Calculated properties

At the HSE06@PBE level, a sheet of InGaTe2 (two layers, turned 180°, Te over In) shows a calculated min. direct gap of 1.487 eV.
At the PBE level, Hf2PdZn (space group P4/mmm, No. 123) shows a calculated band-gap energy of 0.00 eV.
At the MACE-MPA-0+D3(BJ) (machine-learned potential) level, ordered Zr0.5Ti0.5Cl4 (space group P-1, No. 2) (SL with (m, n) = (2, 2)) shows a V/N of 27.1 Å³/atom.
At the LDA level, a two-dimensional (2D) nanosheet of Bi2Se2Te (two monolayers stacked with a 180° twist, selenium above selenium) shows an E_vac − E_CBM of 5.11 eV.
At the MACE-MPA-0 (machine-learned potential) level, Ga6As4BiSb (space group Pmn21) (2 + 2 superlattice) shows a formation energy from the elements of -0.23 eV per atom.
At the TPSS level, O6RuSr2Ti (space group P4/mmm, No. 123) (remark: doubtful) shows a N(E) within ~0.4 eV of E_F of 0.343 states/eV per atom and a maximum site-projected spin moment of 0.185 μB.
At the PBE+D3(BJ) level, a two-dimensional (2D) nanosheet of BiSbSe2Te shows a VBM depth below vacuum of 5.56 eV.
At the PBEsol level, ordered Sc0.5Al0.5N (space group I41/amd, No. 141) shows a D_calc of 4.191 g/cm^3, a mean nearest-neighbour (NN) spacing of 2.037 angstrom, an a-axis lattice constant of 4.355 angstrom, a c-axis length of 8.352 angstrom and an average distance from Al to its 6 nearest neighbors of 2.116 angstrom.
At the AM05 level, PdPtAu2 (space group P-6m2) (2 + 2 superlattice) (remark: doubtful: it includes the strain energy of another functional's geometry) shows a formation energy from the elements of 0.04 eV per atom.
As measured, V3Si (Pm-3n) has a density of 5.74 g/cm³ (specific gravity) and a = 4.706 Å (diffraction). According to PBEsol, A15 trivanadium silicide has a D_calc of 5.922 g/cm^3, a mean nearest-neighbour (NN) spacing of 2.401 angstrom, an a-axis lattice constant of 4.664 angstrom and an average distance from Si to its 12 nearest neighbors of 2.607 angstrom.
At the PBEsol level, Ca3La3Pb2 (space group R-3m, No. 166) (SL with (m, n) = (1, 1)) shows a D_calc of 6.298 g/cm^3, a mean nearest-neighbour (NN) spacing of 3.490 angstrom, an a-axis lattice constant of 6.980 angstrom, a c-axis length of 17.83 angstrom, an average distance from Ca to its 12 nearest neighbors of 3.540 angstrom and an average distance from La to its 12 nearest neighbors of 3.540 angstrom.
According to PBEsol, O6SnSr2Ta (space group P4/mmm, No. 123) has a N(E) within ~0.4 eV of E_F of 0.247 states/eV per atom.
At the PBEsol level, ordered PtGe0.25Si0.75 (space group Pm, No. 6) shows a D_calc of 12.82 g/cm^3, a mean nearest-neighbour (NN) spacing of 2.428 angstrom, an a-axis lattice constant of 5.623 angstrom, a unit cell dimension b of 3.626 angstrom, a c-axis length of 5.953 angstrom and an angle β between the conventional lattice vectors a and c of 90.19 deg.
According to r2SCAN, As3GaIn2 (space group I-4m2, No. 119) has a formation energy from the elements of -0.39 eV per atom.
According to PBE, WMoCo3Ni3 (space group P3m1) (2 + 2 superlattice) has a formation energy from the elements of -0.07 eV per atom.
According to PBE, SnGe (space group R-3m) has a V/N of 30.3 Å³/atom.
According to PBE, ordered SiTe0.5S1.5 (space group C2, No. 5) has a V/N of 26.5 Å³/atom.
According to LDA, AsBiLi2Mg2 (space group P21/m, No. 11) (SL with (m, n) = (4, 4)) has a N(E) within ~0.4 eV of E_F of 0.134 states/eV per atom.
At the PET-OMAD-S (machine-learned potential) level, IrPd (space group P4/mmm) (1 + 1 superlattice) shows a V/N of 14.2 Å³/atom.
According to PET-OMat-S (machine-learned potential), Cu2InS2Se2Tl (space group P-4, No. 81) (SL with (m, n) = (2, 2)) has a bulk modulus B of 53 GPa.
As measured, Ti2N (P42/mnm) has a formation enthalpy of -397.4 kJ/mol (handbook value quoted as experimental). According to LAK, anti-rutile dititanium nitride (remark: doubtful: it includes the strain energy of another functional's geometry) has a formation energy from the elements of -1.35 eV per atom.
According to PBEsol, Sn2Pb2S2SeTe (space group Pm) (4 + 4 superlattice) has a formation energy from the elements of -0.42 eV per atom.
At the r2SCAN level, a two-dimensional (2D) nanosheet of NbSSe (double layer, 180° relative rotation, Se facing a hollow of the other layer) shows a calculated band-gap energy of 0.00 eV.
At the PBEsol level, ordered SnTe0.5Se0.5 (space group P4/mmm, No. 123) shows a formation energy from the elements of -0.38 eV per atom.